compound, symmetry, case, method, result, expt.
yttrium titanium cobalt hydride YTi₂CoH₆, Amm2, -, DFT (LDA), electronic DOS in a window of about ±0.2 eV centered on the Fermi energy 0.473 states/eV per atom, -
rock-salt TiC, -, -, PW91, electronic DOS in a window of about ±0.2 eV centered on the Fermi energy 0.150 states/eV per atom; mean Fermi velocity ⟨vF⟩ 5.662 10⁵ m/s, -
W2GeSi3, Cm, +2% uniaxial strain along [001], DFT-PBEsol, "electronic DOS in a window of about ±0.2 eV centered on the Fermi energy 0.123 states/eV per atom; strain-induced change in total energy 6.136 meV atom⁻¹; uniaxial stress (+ tensile, − compressive) 7.068 GPa", -
strontium manganese cobalt oxide Sr₂MnCoO₆, Fm-3m, -, DFT-PBE, electronic DOS in a window of about ±0.2 eV centered on the Fermi energy 0.737 states/eV per atom; DOS spin polarization near EF -12.23 %; largest on-site spin moment 2.738 μ_B, -
LaCu₃Pt₂ intermetallic, P6/mmm, uniaxial strain ε = -1.6% along [1-100], DFT (r2SCAN), "electronic DOS in a window of about ±0.2 eV centered on the Fermi energy 0.269 states/eV per atom; strain-induced change in total energy 2.157 meV atom⁻¹; uniaxial stress (+ tensile, − compressive) -2.291 GPa", -
copper lead tin telluride Cu₂PbSnTe₄, I-4, -, DFT-PBE, electronic DOS in a window of about ±0.2 eV centered on the Fermi energy 0.454 states/eV per atom, -
vanadium molybdenum carbide VMoC, P3m1, -, optB88-vdW, electronic DOS in a window of about ±0.2 eV centered on the Fermi energy 0.503 states/eV per atom; mean Fermi velocity ⟨vF⟩ 4.473 10⁵ m/s, -
GeSi2, I4/mmm, -, DFT (LDA), electronic DOS in a window of about ±0.2 eV centered on the Fermi energy 0.444 states/eV per atom, -
silver palladium antimonide Ag₃Pd₃Sb₂, I-4m2, -, DFT-PBEsol, electronic DOS in a window of about ±0.2 eV centered on the Fermi energy 0.493 states/eV per atom, -
MoReS4, -, "sheet, on the lattice of MoReSe4", DFT (r2SCAN), electronic DOS in a window of about ±0.2 eV centered on the Fermi energy 0.426 states/eV per atom, -
Mg₄ReGa intermetallic, F-43m, -, AM05, electronic DOS in a window of about ±0.2 eV centered on the Fermi energy 0.938 states/eV per atom, -
TiHfSi2, Pmm2, on the lattice of TiTaSi2, DFT-PBEsol, electronic DOS in a window of about ±0.2 eV centered on the Fermi energy 0.550 states/eV per atom; mean Fermi velocity ⟨vF⟩ 4.117 10⁵ m/s, -
tin molybdenum sulfide SnMoS₄, -, 2D sheet, DFT-PBEsol, electronic DOS in a window of about ±0.2 eV centered on the Fermi energy 0.403 states/eV per atom, -
hexagonal ReB₂, -, at a pressure of 8 GPa, DFT (r2SCAN), electronic DOS in a window of about ±0.2 eV centered on the Fermi energy 0.194 states/eV per atom; melting temperature 2742 K, ReB2 (P63/mmc) at ambient pressure: melting point 2673 K (thermal analysis)
Hf₂Nb intermetallic, P-3m1, -, PW91, electronic DOS in a window of about ±0.2 eV centered on the Fermi energy 0.940 states/eV per atom, -
CaCuO2, P4/mmm, -, DFT-PBE, electronic DOS in a window of about ±0.2 eV centered on the Fermi energy 0.176 states/eV per atom; mean Fermi velocity ⟨vF⟩ 6.658 10⁵ m/s, -
ruthenium iridium nickel silicide RuIr₃Ni₂Si₃, P3m1, uniaxial strain ε = -1% along [0001], DFT (LDA), electronic DOS in a window of about ±0.2 eV centered on the Fermi energy 0.688 states/eV per atom, -
hafnium tungsten titanium carbide Hf₂WTi₂C₅, R3m, -, LAK, electronic DOS in a window of about ±0.2 eV centered on the Fermi energy 0.189 states/eV per atom, -
B2 AuZn, Pm-3m, -, rSCAN, electronic DOS in a window of about ±0.2 eV centered on the Fermi energy 0.226 states/eV per atom; mean Fermi velocity ⟨vF⟩ 15.30 10⁵ m/s, -
copper oxide CuO, -, "2D sheet, uniaxial strain of +2.4% in the sheet plane, transverse to the shortest primitive vector, no Poisson relaxation", DFT-PBEsol, electronic DOS in a window of about ±0.2 eV centered on the Fermi energy 0.449 states/eV per atom; uniaxial membrane stress (negative in compression) 2.502 N/m, -
SnTiSSe₃, P3m1, -, DFT-PBE, electronic DOS in a window of about ±0.2 eV centered on the Fermi energy 0.108 states/eV per atom, -
hafnium zirconium tungsten carbide Hf₂Zr₂WC₅, R-3m, "(0001) biaxial strain, ε∥ = +1%, ε⊥ = 0", DFT-PBEsol, electronic DOS in a window of about ±0.2 eV centered on the Fermi energy 0.232 states/eV per atom; strain-induced change in total energy 4.630 meV atom⁻¹; average in-plane stress (tensile positive) 6.198 GPa, -
Pt2Mo-type VNi₂, Immm, -, optB88-vdW, electronic DOS in a window of about ±0.2 eV centered on the Fermi energy 0.850 states/eV per atom; mean Fermi velocity ⟨vF⟩ 3.562 10⁵ m/s, -
ReMoS₂Se₂, P3m1, -, DFT (LDA), electronic DOS in a window of about ±0.2 eV centered on the Fermi energy 0.478 states/eV per atom, -